Calculated properties

cubic calcium hafnate was studied in CHGNet 0.3.0 (machine-learned potential) (remark: without LO-TO splitting), where its highest zone-center phonon frequency equals 664 cm⁻¹.
Within r2SCAN meta-GGA, MgPd (P4/mmm) (remark: without LO-TO splitting) is found to have a highest zone-center phonon frequency of 253 cm⁻¹.
NiRu (P4/mmm) was studied in MACE-MPA-0 (machine-learned potential) (remark: without LO-TO splitting), where its highest zone-center phonon frequency equals 169 cm⁻¹.
Within DFT (PBEsol), rock-salt cesium fluoride (biaxially strained by +2% in the (001) plane) (remark: without LO-TO splitting) is found to have a highest zone-center phonon frequency of 129 cm⁻¹. When CsF (Fm-3m) is measured, the highest zone-centre phonon is 127 cm⁻¹ (film, far-infrared transmission).
Within MACE-MPA-0 (machine-learned potential), Na4PbO3 (Cc) (remark: without LO-TO splitting) is found to have a highest zone-center phonon frequency of 504 cm⁻¹.
Within optB88-vdW, WS₂ (tungsten disulfide) (P6₃/mmc) (biaxially strained by +1.2% in the (0001) plane) (remark: without LO-TO splitting) is found to have a highest zone-center phonon frequency of 420 cm⁻¹. Experimentally, WS2 (P63/mmc) has a highest zone-centre phonon of 438 cm⁻¹ (at 300 K, by infrared reflectance, on a pressed pellet).
Within r2SCAN meta-GGA, Os₂ThB₂ (Fddd) (biaxially strained by +0.5% in the (010) plane) (remark: without LO-TO splitting) is found to have a highest zone-center phonon frequency of 791 cm⁻¹.
PbSnCs₂Cl₆ (P4/mmm) was studied in MACE-MPA-0 (machine-learned potential) (remark: without LO-TO splitting), where its highest zone-center phonon frequency equals 253 cm⁻¹.
Within DFT (PBE), InCdAg₂ (Pmm2) (remark: without LO-TO splitting) is found to have a highest zone-center phonon frequency of 148 cm⁻¹.
Within MACE-MPA-0 (machine-learned potential), a free-standing 2D crystal of VTe₂ (vanadium ditelluride) (remark: without LO-TO splitting) is found to have a highest zone-center phonon frequency of 248 cm⁻¹.
Within PET-OMAD-S+D3(BJ) (machine-learned potential), InGaS2 (P-6m2) (remark: without LO-TO splitting) is found to have a highest zone-center phonon frequency of 337 cm⁻¹.
rock-salt zirconium nitride was studied in DFT (PBE) (remark: without LO-TO splitting), where its highest zone-center phonon frequency equals 476 cm⁻¹.
Within PET-OMat-S (machine-learned potential), Pt3Ga3BC (Amm2) (remark: without LO-TO splitting) is found to have a highest zone-center phonon frequency of 532 cm⁻¹.
MoTi₃Si₄ (Pmmm) (ε_biax = -2.25% in the (010) plane, all other strains zero) was studied in DFT (PBEsol) (remark: without LO-TO splitting), where its highest zone-center phonon frequency equals 450 cm⁻¹.
Bi₄Mg₄YbCa (C2/m) was studied in SevenNet-0 (machine-learned potential) (remark: without LO-TO splitting), where its highest zone-center phonon frequency equals 219 cm⁻¹.
Within MACE-MPA-0 (machine-learned potential), TaPO (P21/c) (remark: without LO-TO splitting) is found to have a highest zone-center phonon frequency of 420 cm⁻¹.